According to PET-OMat-S (machine-learned potential), C15 TaCr$_2$ (+0.75% isotropic strain within the (111) plane) has a lowest Γ-point phonon frequency excluding acoustic modes (imaginary reported as negative) of 148.4 cm^-1. At the PBEsol level, Ru$_4$NiPdAl$_4$ [#38] (uniaxially strained by -1% along [001]) shows a unit-cell edge length a of 4.181 angstrom, a lattice parameter b of 4.183 angstrom, a c of 15.02 angstrom, a density of 8.566 g/cm^3, a mean nearest-neighbor separation of 2.542 angstrom and a shortest Al–X distance (X in the first shell) of 2.519 angstrom. According to HSEsol, YAg2Zn2 [I4/mmm] has a V/N of 19 Å^3/atom. According to r2SCAN, Si2MoWO10 [P-1] has a highest zone-center phonon frequency of the computed cell of 1092 cm^-1. According to r2SCAN, In$_2$Al$_3$N$_4$Sb [#8] has a N-site bond length averaged over the 4 nearest neighbours of 2.047 angstrom. According to rVV10, W$_2$Ti$_2$Te$_5$Se$_3$ [#6] has a calculated band gap of 0.0 eV. According to HSE06, LaWN3 [Pmc21] has a calculated lowest direct band-gap energy E$_{dir}$ of 1.943 eV. When LaWN3 (R3c) is measured, the smallest direct gap is 2.2 eV (powder). At the HSE06 level, SrAg$_6$F$_8$ [#148] shows a calculated band gap of 2.5 eV. According to r2SCAN, IrPd [#166] has a room-temperature resistivity of 10 μΩ·cm. At the PET-MAD-S 1.6 (machine-learned potential) level, ScAlCO [#186] shows a κ$_l$,avg (300 K) of 25.16 W m⁻¹ K⁻¹, an in-plane (⊥ c) lattice thermal conductivity at 300 K of 26.82 W m⁻¹ K⁻¹, a c-axis phonon thermal conductivity κ$_{ph}$ at T = 300 K of 21.85 W m⁻¹ K⁻¹ and a κ$_l$,avg (300 K, no isotope scattering) of 25.18 W m⁻¹ K⁻¹. According to PET-OMat-S (machine-learned potential), SrAg2Se2 [P-3m1] has an elastic stiffness c44 of 7.85 GPa, an isotropic Poisson ratio (VRH) of 0.368, a longitudinal wave velocity of the polycrystalline aggregate of 3.352 km s⁻¹, a shear sound speed (polycrystalline) of 1.532 km s⁻¹ and a θ$_D$ from the mean sound velocity of 175.1 K. At the rev-vdW-DF2 level, tetradymite-type Te$_2$Bi$_2$Se (remark: doubtful: the gap is so narrow that the bands may be crossed or inverted) shows a calculated lowest direct band-gap energy E$_{dir}$ of 0.098 eV. Experimentally, it has a band gap of 0.28 eV (kawazulite, rhombohedral tetradymite-type, 295 K, infrared transmission). At the PBEsol level, MgCd4Se3S2 [C2] shows a longitudinal wave velocity of the polycrystalline aggregate of 3.936 km s⁻¹, a shear sound speed (polycrystalline) of 1.814 km s⁻¹ and a θ$_D$ from the mean sound velocity of 204.8 K. At the LDA level, V$_5$Pt [#65] shows a density of electronic states g(E) within roughly 0.2 eV on either side of the Fermi level of 0.766 states/eV per atom. According to r2SCAN, AlVO$_4$ [#13] has a V/N of 9 Å^3/atom. At the HSE12 level, Sn$_2$Si$_2$CGe$_3$ [#38] shows a V/N of 21 Å^3/atom. According to PBEsol, FrCs$_4$HBr$_4$ [#87] has a V/N of 45 Å^3/atom. At the HSE06 level, zinc-blende AlAs shows a calculated band gap of 2.1 eV. In experiments on it, the band gap is 2.2 eV (0 K). According to r2SCAN, wurtzite BeO [#186] (-1% isotropic strain within the (10$\bar{1}$0) plane) has a ΔE vs. the undeformed cell of 2.264 meV/atom and a mean biaxial stress (tension positive) of -5.376 GPa. At the GW (G0W0@r²SCAN) level, LiAgGa$_2$S$_4$ [#121] (+2.4% isotropic strain within the (001) plane) shows a calculated band gap of 2.7 eV. According to LDA (VWN), NbNi$_2$Si$_2$ [#139] has a calculated band gap of 0.0 eV. At the PBEsol level, Ta$_2$TiNi [#99] shows a ΔH$_f$ of -0.1 eV per atom. At the HSE06 level, CaCuB [#187] (remark: doubtful: it includes the strain energy of another functional's geometry) shows a ΔH$_f$ of 0.3 eV per atom. At the r2SCAN level, NbVO$_5$ [#31] (+1.6% isotropic strain within the (001) plane) (remark: without LO-TO splitting) shows a highest phonon wavenumber at q = 0 (without LO–TO splitting) of 1001 cm^-1. At the PBEsol level, SrCd$_2$TeO$_6$ [#148] shows a bulk modulus K of 116 GPa. According to PBEsol, ZrNb$_3$C$_4$ [#47] has a V/N of 11 Å^3/atom. According to HSE06, Mo2AuC [R-3m] has a density of electronic states g(E) within roughly 0.2 eV on either side of the Fermi level of 0.481 states/eV per atom and an average Fermi velocity of 4.918 10⁵ m/s. According to MACE-MPA-0 (machine-learned potential), Lu$_3$C$_2$ [#164] has a bulk modulus K of 87 GPa. At the mTASK level, InAl$_2$As$_2$P [#156] shows a calculated band gap of 2.1 eV. At the PBEsol+SOC level, zinc-blende ZnSe shows a calculated lowest direct band-gap energy E$_{dir}$ of 1.049 eV. Experimentally, ZnSe (F-43m) has a band gap of 2.7 eV (zincblende, 298 K). According to PET-OMat-S (machine-learned potential), Rh2Sn3Ge [Fmm2] has a bulk modulus K of 112 GPa. According to MACE-MPA-0 (machine-learned potential), Mg$_2$Ir$_2$Al [#71] has a V/N of 17 Å^3/atom.